DFT results

Q: What does DFT-r2SCAN give for Be5Zn (F-43m)?
A: The electron-phonon interaction constant lambda is 0.284 and the mean free path l_e of conduction electrons at 300 K is 19.36 nm.

Task: estimate the DFT-PBEsol result for In1 Nb3 (Cmcm).
Answer: electron-phonon interaction constant lambda 0.437 and mean free path l_e of conduction electrons at 300 K 3.801 nm

Q: What does DFT-r2SCAN give for V1 W3 (Immm)?
A: The electron-phonon interaction constant lambda is 0.174 and the mean free path l_e of conduction electrons at 300 K is 24.23 nm.

Task: estimate the DFT-r2SCAN result for LaNiGa (C2/m).
Answer: electron-phonon interaction constant lambda 0.778 and mean free path l_e of conduction electrons at 300 K 2.862 nm

Q: What does DFT-r2SCAN give for Zr3Al (Pmmn) (on the lattice of Zr3Sn)?
A: The electron-phonon interaction constant lambda is 0.710 and the mean free path l_e of conduction electrons at 300 K is 1.935 nm.

Task: estimate the DFT-r2SCAN result for Cu1 Hf1 Nb1 Ta1 (F-43m).
Answer: electron-phonon interaction constant lambda 0.493 and mean free path l_e of conduction electrons at 300 K 3.842 nm

Task: estimate the DFT-r2SCAN result for MoV2N (C2/m).
Answer: electron-phonon interaction constant lambda 0.669 and mean free path l_e of conduction electrons at 300 K 3.366 nm

Task: estimate the DFT-PBEsol result for hcp indium (remark: doubtful).
Answer: electron-phonon interaction constant lambda 1.144
As measured, In (I4/mmm) has an electron–phonon coupling constant of 0.805 (inversion of superconducting tunnelling spectra).